{"formula": "L21 MnFe2Ga", "sg": "Fm-3m", "xc": "HSEsol", "remark": "not the ground state; doubtful", "volume [Å^3/atom]": 13}
{"formula": "Sr2AlNbO6", "sg": "I4/m", "case": "-2.4% uniaxial strain along [110]", "xc": "MACE-MPA-0+D3(BJ) (machine-learned potential)", "volume [Å^3/atom]": 12}
{"formula": "Zn2Mg2BeTe5", "sg": "R3m", "case": "uniaxial strain ε = +1.2% along [1-100]", "xc": "r2SCAN", "volume [Å^3/atom]": 30}
{"formula": "InSiO3", "sg": "P-31m", "xc": "HSE06", "volume [Å^3/atom]": 13}
{"formula": "KICl2 (potassium iododichloride)", "sg": "P63/mmc", "xc": "SCAN+rVV10", "volume [Å^3/atom]": 40, "experiment": "KICl2 (P21/c): volume = 33.47 Å³/atom (diffraction)"}
{"formula": "Al2B", "sg": "P-3m1", "xc": "LDA", "volume [Å^3/atom]": 12}
{"formula": "InSbO3", "sg": "R3m", "case": "pressurized to 6 GPa", "xc": "SevenNet-0 (machine-learned potential)", "volume [Å^3/atom]": 15}
{"formula": "AuSn", "sg": "I4/mmm", "xc": "r2SCAN", "volume [Å^3/atom]": 23, "experiment": "AuSn (P63/mmc): volume = 22.35 Å³/atom (diffraction)"}
{"formula": "TaF4 (tantalum(IV) fluoride)", "sg": "I4/mmm", "xc": "rVV10", "remark": "doubtful: it relaxed to a cell whose proportions differ from the given one's by over 8%", "volume [Å^3/atom]": 13}
{"formula": "MgIn2Se4 (magnesium indium selenide)", "sg": "I422", "xc": "optB88-vdW", "volume [Å^3/atom]": 27}
{"formula": "BiMg2SbO6", "sg": "R-3", "xc": "HISS", "volume [Å^3/atom]": 12}
{"formula": "AlCa2O4", "sg": "I4/mmm", "xc": "SevenNet-0 (machine-learned potential)", "volume [Å^3/atom]": 12}